Computed values

β-SrCN2, r2SCAN-optimized structure
functional: QSGW
calculated least direct gap: 7.68 eV

CeRu4P12 in Im-3, on the r2SCAN structure
functional: HSE
calculated least direct gap: 0.37 eV
experiment: band gap 0.08 eV (filled skutterudite, NMR)

Bi7O5F11 in C2
functional: r²SCAN+D4
calculated least direct gap: 4.56 eV
experiment: band gap 4.05 eV (UV-vis diffuse reflectance)

LaCuOTe in P4/nmm, on the r2SCAN structure
functional: LC-ωPBE
calculated least direct gap: 6.51 eV
experiment: band gap 2.31 eV (P4/nmm, 298 K, bulk)